CuAu-I-type IrMn: theory against experiment

Lattice constant c
- calculated, r2SCAN: 3.582 Å
- calculated, PBE: 3.61 Å
- expt.: 3.643 Å (diffraction)

Volume
- calculated, r2SCAN: 13.55 Å³/atom
- calculated, LDA: 12.25 Å³/atom
- calculated, PBEsol: 12.64 Å³/atom
- calculated, MACE-MPA-0 (machine-learned potential): 13.65 Å³/atom
- calculated, PBE: 13.25 Å³/atom
- calculated, HSE06: 14.46 Å³/atom
- calculated, mBEEF: 13.07 Å³/atom
- calculated, PET-OMat-S (machine-learned potential): 13.27 Å³/atom
- calculated, SevenNet-l3i5 (machine-learned potential): 12.98 Å³/atom
- expt.: 13.53 Å³/atom (diffraction)

Lattice constant a
- calculated, r2SCAN: 2.762 Å
- calculated, PBE: 2.71 Å
- expt.: 2.726 Å (diffraction)